SCAN+rVV10 gives K4NiO4 (C2/m) a largest atomic spin magnetic moment of 0.951 μ_B.

GGA-PBEsol predicts that AlIr6Ti5 (Immm) has a lowest zone-center optical phonon frequency (negative if imaginary) of 70.02 cm⁻¹.

GGA-PBEsol predicts that VNb2N3 (Cm) (+1.2% uniaxial deformation along [100]) has a density of electronic states g(E) within roughly 0.4 eV on either side of the Fermi level of 0.294 states/eV per atom, an energy difference ΔE with respect to the unstrained lattice of 2.309 meV per atom and a stress along the uniaxial loading direction (positive for tension) of 6.417 GPa.

PET-OMat-S (machine-learned potential) gives Zn4CdS2Se3 (I-4m2) a lowest zone-center optical phonon frequency (negative if imaginary) of 42.81 cm⁻¹.

PET-OMat-S (machine-learned potential) gives ReCuPb2O6 (Fm-3m) a lowest zone-center optical phonon frequency (negative if imaginary) of -159.7 cm⁻¹.

HSE predicts that TiNb3Ga4 (Pmm2) (+3% biaxial strain in the (001) plane) has a computed E_gap of 0.00 eV.

r²SCAN gives Zn2HgMg2Te5 (R3m) a heat of formation of -0.67 eV per atom.

HSE12 predicts that Al4PbBaSe4Te4 (C222) has an onset of the high-absorption region (α ≥ 10/μm) of 3.413 eV, a reflectance (589 nm) of 21.39 %, a refractive index at a wavelength of 589 nm of 2.720, an absorption index k at 589 nm of 0.000, a refractive index at a wavelength of 193 nm of 2.186 and an absorption index k at 193 nm of 2.036.

HSE predicts that GeSi7 (R-3m) (+2.4% (0001) biaxial strain) has a cell volume per atom of 22.4 Å^3/atom.

HSE predicts that SnCo2Sc (P4/mmm) (P4/mmm atomic arrangement with 67% mixed pairs) has a computed E_gap of 0.00 eV.

GGA-PBEsol predicts that Al3Fe2RhTa3 (P-62m) has a lowest zone-center optical phonon frequency (negative if imaginary) of 91.26 cm⁻¹.

PBEsol+SOC predicts that L21 Co2FeGe (-3% (110) biaxial strain) (remark: doubtful: the average over energy may be far from the value at the Fermi level itself, and can even change the other way) has a density of electronic states g(E) within roughly 0.2 eV on either side of the Fermi level of 1.091 states/eV per atom.

HSE predicts that Cs2BaSrTe2F2 (P4mm) (at 6 GPa) has a computed E_gap of 1.83 eV.

GGA-PBEsol predicts that Eu2PBr (R-3m) (uniaxially strained by +2% along [11-20], zero transverse strain) has a mean nearest-neighbor separation of 2.926 angstrom, a d_min(Br–first shell) of 3.116 angstrom and a first-shell Br bond distance (max.) of 3.153 angstrom.

GGA-PBEsol predicts that AgScSe2 (P3m1) has a Debye temperature derived from elastic moduli of 209.1 K.

r²SCAN+rVV10 gives HfZrSTeSe2 (Pm) (-2.25% biaxial strain in the (100) plane) a density of electronic states g(E) within roughly 0.2 eV on either side of the Fermi level of 0.102 states/eV per atom.

r²SCAN predicts that Al2Ni2PtCu (Amm2) (-0.8% uniaxial deformation along [001]) has a lattice parameter a of 3.620 angstrom, a lattice parameter b of 3.745 angstrom, a c of 11.01 angstrom, a calculated density of 9.565 g/cm^3, a mean nearest-neighbor separation of 2.520 angstrom and a d_min(Cu–first shell) of 2.534 angstrom.

optB88-vdW gives CuUAs2 (P4/nmm) a computed E_gap of 0.00 eV.

GFN1-xTB (tight binding) gives Sn7Ge5 (Cm) (remark: doubtful: it relaxed to a cell whose proportions differ from the given one's by over 8%) a cell volume per atom of 20.3 Å^3/atom.

PET-OMAD-S (machine-learned potential) predicts that beta-brass (ZnCu) (Pm-3m) (-0.75% (111) biaxial strain) has an energy difference ΔE with respect to the unstrained lattice of 1.211 meV per atom and an average in-plane stress (σxx + σyy)/2 (tensile > 0) of -2.132 GPa.

PET-OMat-S (machine-learned potential) gives AlGa4CuTe8 (P-42m) (-3% uniaxial deformation along [001]) a cell volume per atom of 30.9 Å^3/atom.

HSEsol predicts that Ge4SSe3 (P4/mmm) has a computed E_gap of 0.00 eV. When GeS0.25Se0.75 (alloy, Pnma) is measured, the band gap is 1.27 eV (nanostructure, diffuse reflectance).

r²SCAN+D3(BJ) gives VHgS2 (Pmc2_1) (NSP calculation) a density of electronic states g(E) within roughly 0.4 eV on either side of the Fermi level of 0.584 states/eV per atom.

MACE-MPA-0 (machine-learned potential) predicts that In2Sc2YN5 (C2/m) has an incompressibility of 168 GPa.

r²SCAN predicts that Al3AsSeS2 (Cm) (remark: doubtful: it includes the strain energy of another functional's geometry) has a heat of formation of -0.40 eV per atom.

GGA-PBEsol predicts that GaCu2AuHf4 (R-3m) (remark: without LO-TO splitting) has a highest optical phonon frequency at Γ of 200 cm⁻¹.

r²SCAN gives WMoSrS6 (C2/m) a total energy with respect to the C2-ordered phase of 2.246 meV per atom.

r²SCAN predicts that Ni4Cu5Sn3 (P3m1) (+0.5% biaxial strain in the (11-20) plane) has a lattice strain Δd/d0 of the (11-20) planes of -0.486 %.

HSE predicts that sodium niobium oxide (NaNbO3) (P4mm) ([001], [110] shear strain component = +3.6%) has an electron effective mass of 0.49 m_0.

PET-OMat-S (machine-learned potential) gives Pd3Si4 (C2/m) (-1% (001) biaxial strain) a cell volume per atom of 15.8 Å^3/atom.

PET-MAD-S 1.6+D3(BJ) (machine-learned potential) gives C4H9NO4Se (Pc) a cell volume per atom of 9.6 Å^3/atom.

GAM predicts that MnRhAsO (Pmmn) (spins up-up-down-down) has a computed E_gap of 0.00 eV.